Al5Ir4Ti (P4/mmm) / HSE06 / density of states within about 0.2 eV of the Fermi energy: 0.200 states/eV per atom
Lu2STe (R3m) / LDA (remark: doubtful: the average over energy may be far from the value at the Fermi level itself, and can even change the other way) / density of states within about 0.2 eV of the Fermi energy: 0.162 states/eV per atom
Ti5In (P4/mmm) / PBEsol / density of states within about 0.2 eV of the Fermi energy: 1.343 states/eV per atom / G_H: 39.48 GPa / E_Hill: 105.9 GPa / elastic modulus C11: 137.4 GPa / elastic modulus C12: 118.2 GPa / elastic modulus C13: 83.62 GPa
YAu2Si2 (I4/mmm), +6.75% shear strain between [110] and [001] / LDA / density of states within about 0.2 eV of the Fermi energy: 0.239 states/eV per atom / E_strain: 16.89 meV/atom / shear stress: 4.445 GPa
As2BaCuZn (I-4m2) / rSCAN / density of states within about 0.2 eV of the Fermi energy: 0.404 states/eV per atom
B3GaInSb5 (Cm) / r²SCAN / density of states within about 0.2 eV of the Fermi energy: 0.036 states/eV per atom
Co2LaSi2Zr (P-3m1) / LDA / density of states within about 0.2 eV of the Fermi energy: 0.822 states/eV per atom
CoHfNiTa (Amm2) / rev-vdW-DF2 / density of states within about 0.2 eV of the Fermi energy: 0.522 states/eV per atom / ⟨v_F⟩: 3.206 10⁵ m/s
fcc Ag, +0.75% (110) biaxial strain / PBEsol / density of states within about 0.2 eV of the Fermi energy: 0.264 states/eV per atom / ⟨v_F⟩: 14.15 10⁵ m/s / direction-averaged Drude plasma frequency: 9.184 eV / orientation-averaged ρλ product: 8.374 10⁻¹⁶ Ω m² / E_strain: 0.908 meV/atom / mean in-plane stress σ_∥ (positive = tensile): 1.320 GPa; vs expt.: unstrained Ag (Fm-3m): plasma energy 9.01 eV (Drude fit by eye to infrared optical constants)
AgAl3Cu2 (P-3m1) / PBEsol / density of states within about 0.2 eV of the Fermi energy: 0.342 states/eV per atom / direction-averaged Drude plasma frequency: 6.938 eV / Drude ħω_p (ab-plane component): 6.897 eV / ħω_p,c: 7.021 eV / orientation-averaged ρλ product: 9.434 10⁻¹⁶ Ω m² / in-plane ρλ product: 9.532 10⁻¹⁶ Ω m²
AuPd4Sn (C2/m), under uniaxial strain of +1.5% in the [001] direction / PBEsol / density of states within about 0.2 eV of the Fermi energy: 0.418 states/eV per atom / E_strain: 1.236 meV/atom / uniaxial normal stress (compression negative): 1.537 GPa
CN2Nb2Ta (Cm) / r²SCAN / density of states within about 0.2 eV of the Fermi energy: 0.454 states/eV per atom / direction-averaged Drude plasma frequency: 3.824 eV / orientation-averaged ρλ product: 13.26 10⁻¹⁶ Ω m²
Ag2In2SSe3 (Pm), under uniaxial strain of -1% in the [010] direction / optB86b-vdW / density of states within about 0.2 eV of the Fermi energy: 0.060 states/eV per atom
PbRu (Pm-3m) / WC (remark: doubtful) / density of states within about 0.2 eV of the Fermi energy: 0.301 states/eV per atom
GaSbZr6 (Pm-3), lattice fixed to that of Ta6GaSb / r²SCAN / density of states within about 0.2 eV of the Fermi energy: 1.174 states/eV per atom
Cu4MgSe3Te2 (P1) / PBEsol / density of states within about 0.2 eV of the Fermi energy: 0.667 states/eV per atom
Ir2NbRh (P4/mmm), lattice fixed to that of NbRhCo2 / rSCAN / density of states within about 0.2 eV of the Fermi energy: 0.320 states/eV per atom / ⟨v_F⟩: 7.715 10⁵ m/s
Si6Ta2Ti (C222) / WC / density of states within about 0.2 eV of the Fermi energy: 0.245 states/eV per atom
PdPtTa2 (Cmmm), +1.5% (001) biaxial strain / BEEF-vdW / density of states within about 0.2 eV of the Fermi energy: 0.696 states/eV per atom / ⟨v_F⟩: 5.086 10⁵ m/s / mean in-plane stress σ_∥ (positive = tensile): 6.517 GPa
CuO (P42/mmc), (100) in-plane biaxial strain of +4.5%, no out-of-plane cell relaxation / vdW-DF-cx / density of states within about 0.2 eV of the Fermi energy: 0.573 states/eV per atom / ⟨v_F⟩: 2.843 10⁵ m/s / E_strain: 50.98 meV/atom / mean in-plane stress σ_∥ (positive = tensile): 15.10 GPa
AlNbW2 (P42/mmc) / SCAN (remark: doubtful) / density of states within about 0.2 eV of the Fermi energy: 0.526 states/eV per atom
NbPt2S2Se4 (P3m1) / HSE06+D3(BJ) / density of states within about 0.2 eV of the Fermi energy: 0.156 states/eV per atom
Ag2AlPd2 (I4/mmm), strained +4.5% in shear between [100] and [001] / HSE06 / density of states within about 0.2 eV of the Fermi energy: 0.217 states/eV per atom / E_strain: 5.752 meV/atom / shear stress: 2.605 GPa
GaSe3Sn (P-31m), +1.5% (0001) biaxial strain / LDA (VWN) / density of states within about 0.2 eV of the Fermi energy: 0.116 states/eV per atom
KSrMg4 (F-43m) / HSE06 (remark: doubtful) / density of states within about 0.2 eV of the Fermi energy: 0.742 states/eV per atom
Ba2IrO6Zn (Fm-3m) / LDA (remark: not the ground state) / density of states within about 0.2 eV of the Fermi energy: 0.678 states/eV per atom / spin polarisation near the Fermi level: 18.08 % / maximum site-projected spin moment: 0.761 μB
Au2GeHgTe4 (I-42m), under uniaxial strain of +0.5% in the [100] direction / OFR2 / density of states within about 0.2 eV of the Fermi energy: 0.136 states/eV per atom
GaGeTi4 (P4/mmm) / optB88-vdW / density of states within about 0.2 eV of the Fermi energy: 0.649 states/eV per atom
Te2Zr (R-3m) / optB88-vdW / density of states within about 0.2 eV of the Fermi energy: 0.277 states/eV per atom
SnTiZn2 (P4/mmm) / r²SCAN / density of states within about 0.2 eV of the Fermi energy: 0.299 states/eV per atom / ⟨v_F⟩: 6.387 10⁵ m/s / direction-averaged Drude plasma frequency: 4.817 eV / Drude ħω_p (ab-plane component): 4.878 eV / ħω_p,c: 4.693 eV / orientation-averaged ρλ product: 16.05 10⁻¹⁶ Ω m²
TiCrRu5Ir (Amm2), at 16 GPa / optB88-vdW / density of states within about 0.2 eV of the Fermi energy: 1.024 states/eV per atom
CoCrPt2 (P4/mmm) / PBEsol (remark: doubtful) / density of states within about 0.2 eV of the Fermi energy: 0.997 states/eV per atom / ⟨v_F⟩: 3.176 10⁵ m/s / spin polarisation near the Fermi level: 87.60 % / maximum site-projected spin moment: 2.579 μB